1. orthorhombic MgMoO4 (space group No. 63): SevenNet-0 (machine-learned potential) K0 52 GPa
2. TaNb2P3 (space group Immm): MACE-MPA-0 (machine-learned potential) wavenumber of the lowest-lying optical phonon at the Brillouin zone centre (negative if imaginary) -81.38 cm⁻¹
3. tetragonal AgAuF4 (space group No. 140), (001) plane strained biaxially by -1%: vdW-DF-cx volume per atom 14.6 Å3/atom [observed: unstrained AgAuF4 (I4/mcm): volume 15.12 Å³/atom (diffraction)]
4. Li2BiNbO6 (space group R3), -1.5% biaxial strain in the (0001) plane, other dimensions held: PBE0@PBE calculated minimum direct energy gap 4.090 eV
5. In3GaSb4 (space group Pm): MACE-MPA-0+D3(BJ) (machine-learned potential) volume per atom 33.1 Å3/atom
6. CuO2 (space group Fd-3m), -2% biaxial strain in the (001) plane: GGA-PBEsol calculated band-gap energy 0.00 eV
7. Co2SiGe (space group P4/mmm): r2SCAN meta-GGA calculated band-gap energy 0.00 eV
8. CdI2-type TiTe2: PBE+D3(BJ) density of states N(E) averaged over approximately EF ± 0.2 eV 0.470 states/eV per atom, Fermi velocity averaged over the Fermi surface 4.610 10⁵ m/s, free-carrier plasma energy averaged over all directions 3.506 eV, bare in-plane plasma frequency ωp,ab 3.965 eV, intraband plasma frequency ωp (E ∥ c) 2.329 eV, ⟨ρλ⟩ (orientational average) 20.42 10⁻¹⁶ Ω m²